| formula | symmetry | case | experimental value | functional | remark | result |
|---|---|---|---|---|---|---|
| PdSe6I2 | - | As-for-Se substitution (As(Se)) (site 2 of 3) in a sheet, 1 in every 24 substituted | - | LDA | - | net magnetic moment of the simulation cell (spin only) 1 μ_B; largest atomic spin magnetic moment 0.266 μ_B |
| potassium gold bromide (K2AuBr4) | #123 | - | - | WC | - | D(E) averaged from about 0.4 eV below to about 0.4 eV above E_F 0.290 states/eV per atom |
| ScCu9Ga2 intermetallic | #12 | Zn-for-Ga substitution (Zn(Ga)), 1 in every 6 substituted | - | PET-OMat-S (machine-learned potential) | - | energy of substitution 0.2 eV |
| SnGe2Si2 | #2 | Pb-for-Sn substitution (Pb(Sn)), 1 in every 6 substituted | - | HSE06 | - | calculated largest energy gap near the Fermi level 0.656 eV; calculated energy separation between the highest filled and lowest empty states 0.656 eV |
| HfZr2Au intermetallic | #123 | - | - | r²SCAN | - | D(E) averaged from about 0.4 eV below to about 0.4 eV above E_F 0.814 states/eV per atom |
| Sr2ZnPBi(010) surface | #11 | d_slab = 6.7 Å | - | N12 | - | surface energy per unit area 0.7 J/m^2 |
| Pr2CuO4 | I4/mmm | - | volume 13.69 Å³/atom (diffraction) | PBEsol | - | cell volume per atom 13 Å^3/atom |
| Zr3Hf2SSe9 | #8 | - | - | r²SCAN+D3(BJ) | - | ρ 6.060 g/cm3; average nearest-neighbor distance 2.645 Å; unit-cell parameter a 32.52 Å; unit-cell edge length b 3.758 Å; cell parameter along the c axis 6.159 Å; conventional unit-cell parameter β 90.04 deg |
| α-ThSi2-type LaGe2 | - | Al-for-Ge substitution (Al(Ge)), 1 in every 20 substituted | - | r²SCAN | - | D(E) averaged from about 0.4 eV below to about 0.4 eV above E_F 0.436 states/eV per atom |
| cesium sodium fluoride (CsNa2F3) | #71 | - | - | r²SCANh | - | calculated largest energy gap near the Fermi level 7.543 eV; calculated energy separation between the highest filled and lowest empty states 7.543 eV |
| BaCdP2O7 | P-1 | neutral P-on-Cd antisite, 44-atom cell | - | PBEsol | - | calculated energy separation between the highest filled and lowest empty states 1.233 eV |
| Al2TiO5 | Cmc21 | Zn substituting for Al (site 1 of 2), 1 in 12 | - | r²SCAN+D3(BJ)-ATM | doubtful: the cell isn't fully relaxed | energy of substitution 6.3 eV |
| Al2NAs | #156 | - | - | PBEsol | - | D(E) averaged from about 0.4 eV below to about 0.4 eV above E_F 0.114 states/eV per atom |
| Mg3La4Co2 intermetallic | #10 | neutral missing La atom (V(La)) (15-fold site), supercell size: 36 atoms, reference: pure elements | - | PET-MAD-S 1.6 (machine-learned potential) | - | defect formation enthalpy ΔH_f 2.4 eV |
| FePO4 | #20 | Al-for-Fe substitution (Al(Fe)), 1 in every 4 substituted | - | HSE06 | not the ground state | unit-cell parameter a 7.382 Å; unit-cell edge length b 7.404 Å; cell parameter along the c axis 7.298 Å; ⟨d⟩ from the doped site to its 4 NNs 1.736 Å; relative change in volume per atom -1.732 % |
| NiNaO6I | #149 | neutral I self-interstitial (I(i)), simulation box of 27 atoms | - | PBEsol | - | net magnetic moment of the simulation cell (spin only) 1 μ_B; largest atomic spin magnetic moment 0.733 μ_B |
| AlCaSiN3 | #4 | - | - | PET-OMAD-S (machine-learned potential) | - | E_form -1.4 eV atom⁻¹ |
| Th2NSbO | I-4m2 | (100) surface, 12.0 Å film | - | MACE-MPA-0 (machine-learned potential) | - | surface energy per unit area 1.1 J/m^2 |
| Mg3TiRh4 | R-3m | (11-20) surface, 4.3 Å film | - | HSE06 | doubtful: it includes the strain energy of another functional's geometry | surface energy per unit area 1.8 J/m^2 |
| Hf4Zr2CN5 | C2/m | O substituting for N (site 2 of 3), 1 in 15 | - | TM | doubtful: it includes the strain energy of another functional's geometry | energy of substitution -1.4 eV |
| calcium nickel nitride (CaNiN) | #131 | Cu-for-Ni substitution (Cu(Ni)), 1 in every 8 substituted | - | PBEsol | doubtful | net magnetic moment of the simulation cell (spin only) 0.740 μ_B |
| LaPt4Zn intermetallic | #65 | Mg-for-Zn substitution (Mg(Zn)), 1 in every 6 substituted | - | PET-OMat-S (machine-learned potential) | - | energy of substitution -0.3 eV |
| scandium silver tin sulfide (Sc2Ag2SnS6) | #12 | - | - | r²SCAN | - | smallest interatomic separation 2.546 Å |
| barium hafnium phosphide (BaHfP2) | #166 | (11-20) face, d_slab = 3.9 Å | - | mTASK | - | electron affinity χ 1.5 eV |
| tantalum chloride (TaCl4) | #12 | neutral missing Cl atom (V(Cl)) (site 3 of 3), simulation box of 40 atoms | - | HISS | doubtful | calculated largest energy gap near the Fermi level 1.206 eV |
| La2AsBi | #12 | - | - | BEEF-vdW | - | calculated electronic band gap 0.0 eV |
| 2H beta-GaSe | - | Bi-for-Se substitution (Bi(Se)), 1 in every 16 substituted | - | optB86b-vdW | doubtful | net magnetic moment of the simulation cell (spin only) 0.374 μ_B; largest atomic spin magnetic moment 0.131 μ_B |
| lanthanum zinc arsenide (LaZn2As2) | #164 | (11-20) face, d_slab = 8.5 Å | - | vdW-DF2 | - | D(E) averaged from about 0.2 eV below to about 0.2 eV above E_F 0.569 states/eV per atom |
| CaMgTe2Mo2O12 | P-4 | - | - | HSE06 | - | median optical transition energy E_med 8.388 eV |
| rocksalt KCl | #225 | O-for-Cl substitution (O(Cl)), with 25% oxygen | - | LDA | - | net magnetic moment of the simulation cell (spin only) 1 μ_B; largest atomic spin magnetic moment 1.031 μ_B |
| gallium aluminum phosphide (Ga3Al2P5) | #44 | (100) face, d_slab = 3.9 Å | - | r²SCAN | - | electron affinity χ 3.6 eV |
| lanthanum gallium aluminum oxide (LaGa3Al4O12) | #8 | - | - | WC | doubtful: it includes the strain energy of another functional's geometry | E_form -2.7 eV atom⁻¹ |